DFT-PBE gives Sc3Ga2AlN6 (P3m1) (+1.5% biaxial strain in the (0001) plane) a strain along the (0001) plane normal of -1.616 %.
PET-OMat-S (machine-learned potential) predicts that ordered Sn<sub>0.5</sub>Ge<sub>0.125</sub>Si<sub>0.375</sub> (No. 160) ((0001) biaxial strain, ε<sub>∥</sub> = +1%, ε<sub>⊥</sub> = 0) has an energy relative to the unstrained structure of 1.627 meV/atom and a mean in-plane stress (negative in compression) of 0.899 GPa.
HSE06@PBE gives Cs6OCl4 (R-3c) a calculated E<sub>gap</sub> of 3.3 eV.
SevenNet-0 (machine-learned potential) gives Zn<sub>2</sub>Sc<sub>2</sub>O<sub>5</sub> (No. 194) a bulk elastic modulus of 143 GPa.
DFT-PBEsol gives B2 LaZn (biaxial ε<sub>∥</sub> = -2%, (111) plane) a D(E) averaged from about 0.2 eV below to about 0.2 eV above E<sub>F</sub> of 1.045 states/eV per atom and an avg. Fermi velocity v<sub>F</sub> of 4.162 10⁵ m/s.
mBJ predicts that Sr<sub>2</sub>ZrPbO<sub>6</sub> (No. 83) has a calculated smallest direct gap of 2.386 eV.
When unstrained LuIn3 (Pm-3m) is measured, the volume is 23.59 Å³/atom (diffraction). rev-vdW-DF2 predicts that LuIn<sub>3</sub> (No. 221) (biaxial ε<sub>∥</sub> = -3.6%, (001) plane) has a mean atomic volume of 23 Å^3/atom.
DFT (LDA) predicts that Zr<sub>2</sub>Ni<sub>2</sub>GeSi (No. 31) (in the Ti<sub>2</sub>Ni<sub>2</sub>GeSi lattice) (remark: doubtful: the average over energy may be far from the value at the Fermi level itself, and can even change the other way) has a D(E) averaged from about 0.4 eV below to about 0.4 eV above E<sub>F</sub> of 0.416 states/eV per atom.
DFT (r2SCAN) gives LiTl<sub>2</sub>Bi<sub>3</sub>Se<sub>6</sub> (No. 12) (remark: doubtful: it includes the strain energy of another functional's geometry) a formation energy per atom of -0.6 eV/atom.
DFT (LDA) predicts that BiI3-type VBr<sub>3</sub> has a mean atomic volume of 25 Å^3/atom.
DFT-PBEsol gives MgPb3 (Pm-3m) a ν<sub>H</sub> of 0.378, a longitudinal wave velocity of the polycrystalline aggregate of 2.547 km/s, a transverse elastic wave velocity in the polycrystal of 1.127 km/s and a θ<sub>D</sub>^el of 124.8 K.
PET-OMAD-S (machine-learned potential) predicts that Ti<sub>4</sub>Al<sub>2</sub>CN (No. 164) (biaxial ε<sub>∥</sub> = -1.2%, (10-10) plane) has an energy relative to the unstrained structure of 3.681 meV/atom and a mean in-plane stress (negative in compression) of -3.748 GPa.
DFT-PBEsol gives Cs<sub>2</sub>ZnSeSO<sub>6</sub> (No. 166) (ordered, space group R-3m, 100% unlike pairs) an E − E(R3m ordering) of 1.651 meV/atom.
DFT-PBE gives ZrVMnOs (No. 216) an avg. Fermi velocity v<sub>F</sub> of 3.722 10⁵ m/s.
GLLB-SC gives MgPb<sub>2</sub>S<sub>2</sub>Se (No. 44) (biaxial ε<sub>∥</sub> = +1.5%, (100) plane) a direction-averaged hole mass m<sub>h</sub> (harmonic mean) of 0.375 m_0.
DFT-PBEsol predicts that L21 TiRu<sub>2</sub>Al has a bulk elastic modulus of 229 GPa.